Calculated properties

| formula | space group | system | measured | method | remark | highest zone-center phonon [cm⁻¹] |
|---|---|---|---|---|---|---|
| WTa6 | I4/mmm | - | - | EAM (force field) | without LO-TO splitting | 153 |
| ZrFeCoIn | F-43m | - | - | DFT-PBEsol | without LO-TO splitting | 228 |
| Ni5CoPd3Pt | Pmm2 | - | - | MACE-MPA-0 (machine-learned potential) | without LO-TO splitting | 232 |
| FeCo2S4 | C2/m | - | - | DFT-PBEsol | without LO-TO splitting | 416 |
| Sr2CoNbO6 | Fm-3m | - | - | PET-OMAD-S (machine-learned potential) | without LO-TO splitting | 791 |
| Zr2CrWN4 | C2/m | - | - | SevenNet-l3i5 (machine-learned potential) | without LO-TO splitting | 456 |
| Pd5Ni7 | Cmmm | - | - | MACE-MPA-0 (machine-learned potential) | without LO-TO splitting | 249 |
| Ti2Cr2AlC3 | P63/mmc | - | - | MACE-MPA-0 (machine-learned potential) | without LO-TO splitting | 641 |
| MgV2O6 | C2/m | - | highest zone-centre phonon = 922 cm⁻¹ (monoclinic brannerite-type, powder, 300 K, Raman) | DFT-PBEsol | without LO-TO splitting | 1009 |
| PdSn6 | P4/mmm | - | - | DFT-HSE06 | without LO-TO splitting | 137 |
| SnTiO3 | I4/m | - | SnTiO3 (R-3): highest zone-centre phonon = 706 cm⁻¹ (powder, 300 K, Raman) | MACE-MPA-0 (machine-learned potential) | without LO-TO splitting | 762 |
| Mn3Cr5 | Im-3m | - | - | PET-OMat-S (machine-learned potential) | without LO-TO splitting | 307 |
| NiRhTe | F-43m | - | - | SOGGA | without LO-TO splitting | 235 |
| Ta3W2Mo4 | P-3m1 | - | - | EAM (force field) | without LO-TO splitting | 238 |
| In3Te4 | C2/m | - | - | PET-OMat-S (machine-learned potential) | without LO-TO splitting | 147 |
| HfRuGe | P-6m2 | - | - | DFT-PBEsol | without LO-TO splitting | 257 |
| Fe2PdAlC | P4/mmm | - | - | PET-OMat-S (machine-learned potential) | without LO-TO splitting | 643 |
| InScGe2O7 | C2 | - | - | DFT-PBEsol | without LO-TO splitting | 961 |
| Y3CuAg2Mg3 | P-62m | - | - | PET-MAD-S 1.6 (machine-learned potential) | without LO-TO splitting | 239 |
| TaRhNiZn | I-4m2 | - | - | PET-OMat-S (machine-learned potential) | without LO-TO splitting | 212 |
| Mn4NiC2As | P-6m2 | - | - | DFT-HSE06 | doubtful; without LO-TO splitting | 517 |
| CrFe2Te4 | C2/m | - | - | MACE-MPA-0 (machine-learned potential) | without LO-TO splitting | 189 |
| L12 TiPd3 | Pm-3m | - | - | MEAM (force field) | without LO-TO splitting | 260 |
| Co2NiIn3 | P4/mmm | - | - | PET-OMat-S (machine-learned potential) | without LO-TO splitting | 186 |
| InGaMgSe4 | R3m | - | - | PBEsol+D3 | without LO-TO splitting | 322 |
| rock-salt TlCl | Fm-3m | biaxially strained by -1% in the (110) plane | unstrained TlCl (Pm-3m): zone-centre TO phonon = 63 cm⁻¹ (infrared reflectivity oscillator fit) | PET-OMat-S (machine-learned potential) | without LO-TO splitting | 69 |
| Ti3Cu2NiGa2Al | Amm2 | - | - | SevenNet-0 (machine-learned potential) | without LO-TO splitting | 301 |
| Ba2CaSe3 | P-3m1 | - | - | SevenNet-0+D3(BJ) (machine-learned potential) | without LO-TO splitting | 188 |
| Mg3Pb3Cu4In4 | Cm | ordered Cm structure with 88% unlike-atom pairs | - | PET-OMAD-S (machine-learned potential) | without LO-TO splitting | 229 |
| MgAg2ZrSe4 | I-4 | - | - | HSE12s | without LO-TO splitting | 274 |
| AuBiTe | C2/c | - | - | PET-OMAD-S (machine-learned potential) | doubtful: it relaxed to a cell whose proportions differ from the given one's by over 8%; without LO-TO splitting | 144 |
| SrPtO3 | Imma | - | - | MACE-MPA-0 (machine-learned potential) | without LO-TO splitting | 517 |